Compound; Symmetry; System; Theory; Remark; Result; expt.
pyrite-type tin(IV) oxide; -; (001)-oriented surface, film thickness 5.1 Å; PBEsol; -; electron affinity 6.15 eV; SnO2 (P42/mnm): electron affinity 4.8 eV
elemental iron; Fm3̄m; (001)-oriented surface, film thickness 8.5 Å; PBE; doubtful; DOS near EF (about ±0.2 eV) 2.244 states/eV per atom; -
germanium; -; (110)-oriented surface, H-terminated 10.1 Å slab; LDA; -; surface energy γ relative to the bulk crystal and gas-phase H₂ 0.312 J m⁻²; -
Ag₅Pb₂O₆; P3̄1m; neutral Ag-on-Pb antisite, periodic cell with 26 atoms; r2SCAN; -; "mean radial displacement of the defect's first coordination shell (positive outward) 0.039 Å; maximum host-atom displacement Δr_max 0.372 Å"; -
monoclinic zirconium(IV) oxide; P2₁/c; (001)-oriented surface, film thickness 10.4 Å; HSE06@PBE; -; calculated VBM–CBM gap 5.45 eV; bulk ZrO2 (P21/c): band gap 5.5 eV
alpha-gallium sesquioxide; -; (0001)-oriented surface, film thickness 4.5 Å; PBE+D3(BJ); -; electron affinity 3.96 eV; Ga2O3 (C2/m): electron affinity 4 eV (approximate)
ZnFeNiO₄; Imma; -; PBE; -; "DOS near EF (about ±0.4 eV) 0.443 states/eV per atom; largest local magnetic moment (spin contribution) 1.294 Bohr magnetons"; -
Nb6AsP5; C2; W substituting for Nb (site 4 of 4), 1 in 30; r2SCAN; -; ΔE_sub 1.24 eV; -
LaBr₂Cl; Pm; -; r²SCAN+D3(BJ); -; atomic volume 29.4 A^3/atom; -
NiTiO₂Br₂; Pmm2; nanosheet, 2-layer; LDA+U; doubtful; E_vac − EF 6.55 eV; -
CoCrS₂Br₂; Pmm2; -; rVV10; -; "lattice parameter along the a axis 3.500 Å; b-axis length 4.644 Å; lattice parameter c 7.861 Å; D_calc 4.352 g cm⁻³; mean nearest-neighbor separation 2.381 Å; average interlayer spacing 7.862 Å"; -
RhIr3O8; Cmmm; neutral Rh-on-Ir antisite (site 2 of 2), 24-atom cell, from the pure elements; PET-OMat-S (machine-learned potential); -; formation enthalpy -0.23 eV; -
NaLiCu₂TiSe₄; P4̄2m; -; r2SCAN; doubtful; mh* (harmonic average over directions) 0.716 m₀; -
ScInAl₂O₆; P3̄m1; -; LDA; -; mh* (harmonic average over directions) 1.548 m₀; -
VTeSe; P3m1; nanosheet, layer number N = 1; PBE+D3(BJ); -; "mean nearest-neighbor separation 2.549 Å; vertical distance between the top and bottom atoms 3.324 Å; lattice parameter along the a axis 3.426 Å"; -
3R-niobium(IV) sulfide; -; nanosheet, 2-layer; PBE+D3(BJ); -; E_vac − EF 6.07 eV; -
wurtzite lithium bromide; P6₃mc; substitutional Ag impurity at the Li site, 1 in every 18 substituted; MS2; doubtful: it includes the strain energy of another functional's geometry; ΔE_sub 2.88 eV; -
Hf₃VO₈; Cm; -; PBE; doubtful; me* 4.63 m₀; -
Na₂LiN₃O₆; Imm2; -; r²SCAN0; doubtful: it includes the strain energy of another functional's geometry; excess enthalpy over a mechanical mixture of Imm2 NaNO₂ and Imm2 LiNO₂ 10.32 meV/atom; -
IrCu; P-6m2; -; PBEsol; -; frequency of the lowest Γ-point optical mode (negative values denote imaginary frequencies) 107.1 cm⁻¹; -
LiFeP; P4/nmm; neutral Fe vacancy defect, periodic cell with 24 atoms; LDA; -; DOS near EF (about ±0.4 eV) 0.449 states/eV per atom; -
Cu₂WP₂Cl₂; Fmm2; nanosheet, 3-layer; PBE+D3(BJ); doubtful; E_vac − EF 3.89 eV; -
GeSiO₄; P2₁/c; (010)-oriented surface, film thickness 10.9 Å; HSE06@PBE; -; calculated min. direct gap 4.578 eV; -
wurtzite cadmium monoxide; -; (101̄0)-oriented surface, film thickness 6.3 Å; PBEsol; -; electron affinity 5.33 eV; -